Computed values

YNiAl$_{3}$ (space group Pnma) by r2SCAN => E$_{form}$ -0.63 eV atom⁻¹; vs measured: formation enthalpy = -299 kJ/mol (high-temperature direct synthesis calorimetry)
1T-TiS2 (space group P-3m1) by r2SCAN+rVV10 => E$_{form}$ -1.51 eV atom⁻¹; vs measured: formation enthalpy = -407.1 kJ/mol, or -1.4064 eV/atom (A (low-temperature solid), 298 K)
CdGe$_{x}$Si$_{1-x}$P$_{2}$ (x = 0.875) (space group I-42d), random substitutional alloy by r2SCAN => E$_{form}$ -0.18 eV atom⁻¹
ordered LiTa$_{0.25}$Nb$_{0.75}$O$_{3}$ (space group R3) by r2SCAN => E$_{form}$ -2.83 eV atom⁻¹
GeV$_{4}$Se$_{8}$ (space group I-4m2) by r2SCAN => E$_{form}$ -0.84 eV atom⁻¹
V$_{8}$O$_{15}$ (space group P-1) by r2SCAN => E$_{form}$ -2.66 eV atom⁻¹; vs measured: formation enthalpy = -5490 kJ/mol (powder, 298.15 K, combustion calorimetry)
CuTeSe (space group Pnma) by r2SCAN+rVV10 => E$_{form}$ -0.09 eV atom⁻¹
La$_{x}$Nd$_{1-x}$AlO$_{3}$ (x = 0.476) (space group Pm-3m), random substitutional alloy by r2SCAN => E$_{form}$ -3.58 eV atom⁻¹